epsilon-Ti2N (P42/mnm, no. 136), +1.5% uniaxial strain along [100] by DFT (PBE) => volume per atom 12.5 Å³/atom; vs measured: unstrained Ti2N (P42/mnm): volume 12.37 Å³/atom (diffraction)